At the DFT-r2SCAN level, CuGeOS (P4/nmm, no. 129) (remark: doubtful: it includes the strain energy of another functional's geometry) shows an E_form of -0.54 eV atom⁻¹. At the WC level, In3Al2P5 (R-3m) shows an E_form of -0.15 eV atom⁻¹. According to DFT-PBEsol, Li₂Ba₂BiSb (Imma, no. 74) ((001) plane strained biaxially by -2%) has a strain energy E_s of 5.104 meV per atom and a mean in-plane stress σ_∥ (positive = tensile) of -1.238 GPa. At the PET-OMat-S+D3(BJ) (machine-learned potential) level, ordered Hf₀.₂₅Ti₀.₇₅O₂ (Cm, no. 8) ((100) plane strained biaxially by +1%) shows a strain energy E_s of 2.022 meV per atom and a mean in-plane stress σ_∥ (positive = tensile) of 2.635 GPa. At the rVV10 level, C₁₈F₁₂ (C2/c, no. 15) shows a lowest optical phonon frequency at Γ (imaginary shown as negative) of 10.32 cm-1. According to DFT-PBEsol, Fe₃Sn₂ (R3̄m, no. 166) ([0001] axis strained uniaxially by +1%) has a net magnetization of 1.20 Bohr magnetons per atom. When unstrained Fe3Sn2 (R-3m) is measured, the net moment is 1.18 μB/atom (roughly, at 5 K). At the PET-OMAD-S+D3(BJ) (machine-learned potential) level, In₂Al₄As₃Bi₃ (P3m1, no. 156) shows an E_form of 0.02 eV atom⁻¹. At the DFT-r2SCAN level, KScTe₂ (R3̄m, no. 166) (at the lattice parameters of RbScTe₂) shows an isotropic shear modulus μ (Hill approximation) of 17.84 GPa, a Hill-averaged Young's modulus of 43.54 GPa, a single-crystal elastic constant C11 of 56.70 GPa, a single-crystal elastic constant C12 of 14.44 GPa and a single-crystal elastic constant C13 of 11.61 GPa. According to MACE-MPA-0 (machine-learned potential), Cd4SnSe5 (R-3m) has a compression modulus of 54 GPa. At the N12 level, In2Ga4Te3S3 (Cm) (+2.25% shear strain between [010] and [001]) shows a theoretical direct gap E_g,dir of 1.202 eV. According to vdW-DF2, BaAsO₃ (Fm3̄m, no. 225) has an E_form of -2.10 eV atom⁻¹. At the DFT (LDA) level, ScGeSbSe₄ (R3m, no. 160) ((0001) plane strained biaxially by +1.6%) shows an electronic density of states near the Fermi level (within about 0.2 eV) of 0.072 states/eV per atom, a strain energy E_s of 3.538 meV per atom and a mean in-plane stress σ_∥ (positive = tensile) of 1.580 GPa. According to HSE06+D3, C13H10N4O5 (C2) (+3% biaxial strain in the (010) plane) has a longest C bond length in the first coordination shell of 1.458 Å and a perpendicular strain ε_⊥ along the (010) normal of -1.754 %. According to DFT-PBEsol, In₂AlN₃ (P3m1, no. 156) ([0001] axis strained uniaxially by +1%) has a theoretical direct gap E_g,dir of 0.275 eV. At the OFR2 level, plutonium (Pu) (Fm3̄m, no. 225) (remark: not the ground state) shows a volume of 20.7 Å^3/atom. Experimentally, Pu (P21/m) has a volume of 20.04 Å³/atom (diffraction). At the DFT-r2SCAN level, AgZnBi (C2/m, no. 12) shows a shortest center-to-vertex distance in the Bi coordination polyhedron of 2.881 Å and a longest Bi bond length in the first coordination shell of 3.834 Å.